Compound & Symmetry & Case & Method & Remark & Result & experiment \\
\hline
Hf4N3 (hafnium nitride) & R-3m, #166 & - & DFT (r2SCAN) & - & formation enthalpy -1.6 eV/atom & - \\
vasilite (Pd16S7) & - & - & DFT (r2SCAN) & - & formation enthalpy -0.3 eV/atom & formation enthalpy = -579 kJ/mol (give or take 0.016, at 298 K, by high-temperature mixing calorimetry) \\
TaV2C2 (tantalum vanadium carbide) & R-3m, #166 & C_{i} center & DFT (r2SCAN) & - & interstitial carbon binding energy -0.05 eV; lattice volume expansion due to a single carbon interstitial 3.4 Å³; net cell magnetic moment change ΔM for one added C atom 0.00 Bohr magnetons & - \\
NiMnV4O12 (nickel manganese vanadium oxide) & P-1, #2 & - & r2SCAN+U & - & crystallographic density Dx 4.23 g/cm^3; decomposition energy (negative if stable) 5 meV atom⁻¹ & - \\
MgCu2SiTe4 (001) & I-42m, #121 & - & r2SCAN+rVV10 & - & E_surf 0.5 J/m^2 & - \\
CsTlF4 & Pbcm & (100) surface & DFT (r2SCAN) & - & E_vac − E_VBM 6.2 eV & - \\
B1 magnesium selenide & - & - & r2SCAN+rVV10 & - & G 48 GPa; Young's modulus E 116 GPa & - \\
stannite CdCu2GeTe4 & - & - & DFT-PBEsol & - & theoretical Eg 0.0 eV & - \\
KGa3Ge (potassium gallium germanide) & I4mm, #107 & (102) slab & r2SCAN+rVV10 & - & E_surf 0.7 J/m^2 & - \\
Bi12NiIn3O28 (bismuth nickel indium oxide) & P1, #1 & - & DFT (r2SCAN) & the magnetic order is undecided & magnetic moment per atom 0.0 μB per atom & - \\
Zr3Ti2Ga3 & P63/mcm & (10-11) surface & r2SCAN+rVV10 & - & E_surf 2.2 J/m^2 & - \\
normal spinel ZFO (100) & - & - & DFT (r2SCAN) & - & E_surf 1.2 J/m^2 & - \\
monoclinic zirconium oxide & P21/c, #14 & - & hybrid DFT (HSE06) & - & theoretical min. direct gap 5.26 eV; theoretical Eg^SOC 5.21 eV & smallest direct gap = 5.3 eV (monoclinic, electron energy loss spectroscopy), band gap = 5.5 eV \\
Nb5Sb4 (niobium antimonide) & I4/m, #87 & - & DFT (r2SCAN) & - & G 51 GPa; Young's modulus E 132 GPa & - \\
BiSnSe2Br & Pnma & - & r2SCAN+rVV10 & - & G 11 GPa; Young's modulus E 28 GPa & - \\
MgSn2O5 & Cmcm & - & DFT (r2SCAN) & - & K0 153 GPa & - \\
CdNiSnO4 (cadmium nickel tin oxide) & Imma, #74 & - & DFT (r2SCAN) & - & magnetic moment per atom 0.0 μB per atom & - \\
AlRbSi3O8 & P-1, #2 & - & hybrid DFT (HSE06) & - & theoretical Eg 6.8 eV & - \\
C2N2 & Pa-3 & - & r2SCAN+rVV10 & - & m*_DOS,e 23.56 m_0; hole DOS mass 10.59 m_0; smallest splitting between the lowest and next conduction bands near the conduction band minimum 0.00 eV; electron effective mass in the lightest direction 6.56 m_0; heaviest principal electron mass 6.56 m_0; energy separation between the CBM and the opposite-spin conduction band edge 0.00 eV & - \\
BiScS3 (bismuth scandium sulfide) & R3c, #161 & - & DFT (r2SCAN) & - & formation enthalpy -1.3 eV/atom & - \\
α-Zn2V2O7 & C2/c & - & DFT (r2SCAN) & - & K0 62 GPa & bulk modulus = 58 GPa (powder, synchrotron XRD under pressure) \\
Mg3GaN (magnesium gallium nitride) & Pm-3m, #221 & - & DFT (r2SCAN) & - & G 59 GPa; Young's modulus E 143 GPa & - \\
Dy2Fe12Al5 & R3m & (11-23) surface & DFT (r2SCAN) & - & E_surf 1.9 J/m^2 & - \\
breithauptite (nickel antimonide) & - & reaction: emptying_Sb & the RPA on a reaction (on r2SCAN's orbitals) & - & mean energy to give off all its Sb as a solid by the RPA 0.58 eV per Sb atom & - \\
Sr2AuP (strontium gold phosphide) & R-3m, #166 & - & r2SCAN+rVV10 & - & magnetic moment per atom 0.0 μB per atom & - \\
CaSnAs2 (calcium tin arsenide) & I-42d, #122 & - & HSEsol & - & magnetic moment per atom 0.0 μB per atom & - \\
hexagonal vanadium diboride & - & - & r2SCAN, with faces that a learned potential relaxed and DFT didn't & - & energy of formation of a 5 nm nanocrystal based on surface slabs optimised with an ML potential instead of DFT -0.602 eV/atom & - \\
Al5Sb3Te3 & Pmm2, #25 & - & G0W0 with spin-orbit coupling & - & theoretical Eg 1.9 eV & - \\
chalcopyrite MgSiP2 & I-42d & - & hybrid DFT (HSE06) & - & formation enthalpy -0.5 eV/atom & - \\
YCo2In intermetallic & Pmma, #51 & - & DFT (r2SCAN) & the magnetic order is undecided & magnetic moment per atom 0.0 μB per atom & - \\
RbTiNbO5 & Pnma & (001) surface & DFT (r2SCAN) & - & E_vac − E_VBM 5.5 eV & - \\
Sc3UN4 & Cmmm & - & DFT (r2SCAN) & - & crystallographic density Dx 7.25 g/cm^3; decomposition energy (negative if stable) 45 meV atom⁻¹; cohesive energy Ec 6.56 eV/atom; N(EF) 0.30 per eV per atom & - \\